{"compound": "TaNbC2", "space_group": "Cm", "method": "r²SCAN", "DOS within ~0.4 eV of E_F [states/eV per atom]": 0.318}
{"compound": "SiC", "space_group": "P-6m2", "method": "PET-OMat-S (machine-learned potential)", "energy per atom referenced to the P3m1 structure [meV per atom]": 1317}
{"compound": "Mg2ZrGeO6", "space_group": "R3", "method": "LAK", "m_e* [m0]": 0.60}
{"compound": "Mo3InSe3", "space_group": "P63/m", "system": "on the lattice of Mo3InTe3", "method": "HSE03", "calculated band-gap energy [eV]": 0.0, "measured": "unstrained Mo3InSe3 (P63/m): band gap 0 eV (a metal, no gap)"}
{"compound": "Cd4Mn2S3Se3", "space_group": "P3m1", "system": "on the lattice of Cd4Zn2S3Se3", "method": "r²SCAN", "m_e* [m0]": 0.13}
{"compound": "rock-salt HfN", "method": "optB88-vdW", "ΔE_f [eV/atom]": -2.1, "measured": "formation enthalpy -88.24 kcal/mol (cubic)"}
{"compound": "Ruddlesden-Popper Sr2SnO4", "space_group": "I4/mmm", "system": "+2% biaxial strain in the (100) plane", "method": "vdW-DF-cx", "calculated minimum direct energy gap [eV]": 3.028, "measured": "unstrained Sr2SnO4 (Cmce): optical gap 4.6 eV (roughly, at an unstated temperature, by optical absorption)"}
{"compound": "B4Al4N5P3", "space_group": "Pm", "method": "GGA-PBE", "volume per atom [Å³ per atom]": 10}
{"compound": "KLaTiBiO6", "space_group": "F-43m", "method": "GGA-PBE", "remark": "doubtful: it includes the strain energy of another functional's geometry", "ΔE_f [eV/atom]": -2.1}
{"compound": "ZnIn2S4", "space_group": "P63mc", "system": "-3% uniaxial strain along [1-100]", "method": "r2SCAN+rVV10", "remark": "without LO-TO splitting", "highest optical phonon frequency at Γ [1/cm]": 387}
{"compound": "CaCl2", "space_group": "Fm-3m", "system": "+2.25% shear strain between [110] and [001]", "method": "GGA-PBEsol", "total (electronic + ionic) dielectric constant": 10, "measured": "unstrained CaCl2 (deformed rutile, Pnnm): static permittivity 10.5"}
{"compound": "MgSnF4", "space_group": "Pmn2_1", "method": "DFT-LDA", "remark": "doubtful", "harmonic mean of the directional hole effective masses [m0]": 2.574}
{"compound": "Al2B2N3Sb", "space_group": "P3m1", "method": "revPBE", "DOS within ~0.2 eV of E_F [states/eV per atom]": 0.200}
{"compound": "MgGe2SnS5", "space_group": "P3m1", "method": "HSE", "calculated band-gap energy [eV]": 0.3}
{"compound": "LiAu2CuSe2", "space_group": "P-6m2", "method": "DFT-LDA", "remark": "doubtful", "DOS within ~0.2 eV of E_F [states/eV per atom]": 0.153}
{"compound": "Ga4InN5", "space_group": "R-3m", "method": "r²SCAN", "volume per atom [Å³ per atom]": 10}
{"compound": "RuIr", "space_group": "P-6m2", "system": "-1% biaxial strain in the (10-10) plane", "method": "SCAN", "DOS within ~0.2 eV of E_F [states/eV per atom]": 0.763, "Fermi-surface average of v_F [10⁵ m/s]": 6.161}
{"compound": "CuCrO4", "system": "sheet", "method": "WC", "calculated band-gap energy [eV]": 0.0}
{"compound": "GaAlNP", "space_group": "P3m1", "system": "+1% uniaxial strain along [0001]", "method": "PET-OMat-S (machine-learned potential)", "remark": "without LO-TO splitting", "highest optical phonon frequency at Γ [1/cm]": 515}
{"compound": "TiHfCN", "space_group": "R3m", "method": "GGA-PBEsol", "volume per atom [Å³ per atom]": 11}
{"compound": "coloradoite (HgTe)", "system": "+3% shear strain between [110] and [001]", "method": "GGA-PBE", "strain energy per atom [meV per atom]": 1.839, "τ [GPa]": 0.535}
{"compound": "LiCaPb", "space_group": "P-6m2", "method": "r2SCAN+SOC", "DOS within ~0.2 eV of E_F [states/eV per atom]": 0.339}
{"compound": "rock-salt ScN", "space_group": "Fm-3m", "system": "+3.6% biaxial strain in the (001) plane", "method": "LAK", "strain energy per atom [meV per atom]": 33.20, "mean in-plane stress σ_∥ (positive = tensile) [GPa]": 12.73}
{"compound": "AlSn", "space_group": "P6_3/mmc", "system": "on the lattice of GaSn", "method": "GGA-PBE", "remark": "without LO-TO splitting", "highest optical phonon frequency at Γ [1/cm]": 226}
{"compound": "zinc-blende GaAs", "space_group": "F-43m", "system": "+3% biaxial strain in the (001) plane", "method": "r²SCAN", "volume per atom [Å³ per atom]": 24, "measured": "unstrained GaAs (F-43m): volume 22.59 Å³/atom (diffraction)"}
{"compound": "ScYAg6", "space_group": "R-3m", "method": "SevenNet-l3i5 (machine-learned potential)", "second-order elastic constant C11 [GPa]": 111.8, "second-order elastic constant C12 [GPa]": 62.16, "second-order elastic constant C13 [GPa]": 56.29, "second-order elastic constant C33 [GPa]": 76.20, "second-order elastic constant C44 [GPa]": 7.03}
{"compound": "In4TeSe2S", "space_group": "P3m1", "method": "PET-OMat-S+D3(BJ) (machine-learned potential)", "volume per atom [Å³ per atom]": 30}
{"compound": "Se", "space_group": "P3_121", "method": "PBE+D3(BJ)", "second-order elastic constant C33 [GPa]": 98.39, "second-order elastic constant C44 [GPa]": 37.37, "ν_VRH": 0.220, "measured": "C33 83.6 GPa (at room temperature, on a single crystal), C44 14.9 GPa (hexagonal, single crystal, 300 K), Poisson's ratio 0.27 (from measured elastic constants, ultrasonic)"}
{"compound": "Ga3AlO6", "space_group": "R3", "system": "-1.2% uniaxial strain along [1-100]", "method": "GGA-PBEsol", "calculated band-gap energy [eV]": 3.3, "measured": "Al0.5Ga1.5O3 (alloy, monoclinic beta, C2/m): band gap 5.15 eV (film, XPS energy loss onset)"}
{"compound": "Sr2RuTiO6", "space_group": "I4/m", "method": "MACE-MPA-0 (machine-learned potential)", "minimum optical phonon frequency ω_min at the Γ point (imaginary modes negative) [1/cm]": 15.22}
{"compound": "Mg4ZnCdO6", "space_group": "Pm", "system": "+0.5% biaxial strain in the (001) plane", "method": "GGA-PBE", "calculated minimum direct energy gap [eV]": 2.493}
{"compound": "rock-salt HfC", "system": "-1% biaxial strain in the (001) plane", "method": "RPBE", "calculated band-gap energy [eV]": 0.0}